{"formula": "ferroelectric lithium tantalate", "case": "-1.6% (101̄0) biaxial strain", "xc": "evGW0@r2SCAN", "theoretical smallest direct gap [eV]": 5.976, "measured": "unstrained LiTaO3 (R3c): smallest direct gap = 4.9 eV (298 K)"}
{"formula": "TiRu₃C₂N₂", "sg": "I4/mmm", "xc": "DFT (PBEsol)", "lowest optical phonon at the zone centre (negative if imaginary) [cm⁻¹]": -224.7}
{"formula": "Li₅HF₄", "sg": "R3̄m", "xc": "PET-MAD-S 1.6 (machine-learned potential)", "volume [Å³ per atom]": 8.0}
{"formula": "Hg₃S₂Se", "sg": "P6₃mc", "xc": "r2SCAN meta-GGA", "density [g/cm³]": 7.577, "mean distance to the nearest neighbour [Å]": 2.586, "lattice constant a [Å]": 4.250, "lattice constant c [Å]": 20.87, "mean distance from the Hg site to its 4 nearest neighbours [Å]": 2.606}
{"formula": "CuSn2", "sg": "Pnnm", "xc": "r2SCAN meta-GGA", "formation energy [eV per atom]": 0.14}
{"formula": "KSrTi₂O₆", "sg": "P4/mmm", "xc": "DFT (PBEsol)", "resistivity at 300 K [μΩ cm]": 54.9}
{"formula": "Sr3GaPO3", "sg": "P63/mmc", "xc": "SevenNet-0 (machine-learned potential)", "lowest optical phonon at the zone centre (negative if imaginary) [cm⁻¹]": -145.9}
{"formula": "Zr₂Sn", "sg": "I4/mcm", "xc": "MACE-MPA-0 (machine-learned potential)", "bulk modulus [GPa]": 101}
{"formula": "Mg₆GeO₈", "sg": "Fm3̄m", "case": "-4.5% (001) biaxial strain", "xc": "HSE06 hybrid DFT", "theoretical smallest direct gap [eV]": 6.510}
{"formula": "trilithium phosphate", "sg": "P4̄3m", "xc": "MVS", "theoretical band gap [eV]": 6.61, "measured": "Li3PO4 (γ, Pnma): band gap = 8.0 eV (single crystal)"}
{"formula": "LaPtCu₂", "sg": "R3m", "xc": "r2SCAN+rVV10", "volume [Å³ per atom]": 19.2}
{"formula": "zinc-blende InP", "sg": "F-43m", "case": "+2.4% uniaxial strain along [110]", "xc": "r2SCAN meta-GGA", "volume [Å³ per atom]": 26.0, "measured": "unstrained InP (F-43m): volume = 25.03 Å³/atom (diffraction)"}
{"formula": "MgLaPd₂Ga", "sg": "I4̄m2", "xc": "MACE-MPA-0 (machine-learned potential)", "bulk modulus [GPa]": 68}
{"formula": "AgLu2AsSe2", "sg": "I-4m2", "case": "on the lattice of AgIn2AsSe2", "xc": "DFT (PBEsol)", "theoretical smallest direct gap [eV]": 1.577}
{"formula": "NaKZnS₂", "sg": "P3m1", "xc": "BEEF-vdW", "hole mass (harmonic mean over directions) [m_e]": 2.206}
{"formula": "Ti₂NbGeSi₅", "sg": "C2", "xc": "DFT-LDA", "formation energy [eV per atom]": -0.62}
{"formula": "tungsten(VI) oxide", "sg": "P2₁/c", "case": "shear strain of +3.6% between the [001] and [010] directions", "xc": "r2SCAN meta-GGA", "remark": "without LO-TO splitting", "highest zone-center phonon frequency [cm⁻¹]": 1071}
{"formula": "Sr₂Cu₂GeSi", "sg": "P4mm", "xc": "OFR2", "density of states within about 0.2 eV of the Fermi level [states/eV per atom]": 0.491}
{"formula": "BeHg₃S₄", "sg": "I4̄2m", "xc": "TASK", "mean electron effective mass [electron masses]": 0.16}
{"formula": "Al2B3N5", "sg": "Imm2", "xc": "DFT (PBEsol)", "remark": "without LO-TO splitting", "highest zone-center phonon frequency [cm⁻¹]": 1039}
{"formula": "LiS₈", "sg": "P1̄", "case": "at 6 GPa", "xc": "optB88-vdW", "density of states within about 0.2 eV of the Fermi level [states/eV per atom]": 0.233}
{"formula": "Hg₂MgSe₂Te", "sg": "Immm", "xc": "r2SCAN meta-GGA", "density of states within about 0.2 eV of the Fermi level [states/eV per atom]": 0.334}
{"formula": "Po3TeCl4", "sg": "Cm", "xc": "r2SCAN+D3(BJ)", "volume [Å³ per atom]": 30.9}
{"formula": "scheelite-type zirconium germanate", "case": "-1.6% (100) biaxial strain", "xc": "PET-OMAD-S (machine-learned potential)", "lowest optical phonon at the zone centre (negative if imaginary) [cm⁻¹]": 160.4}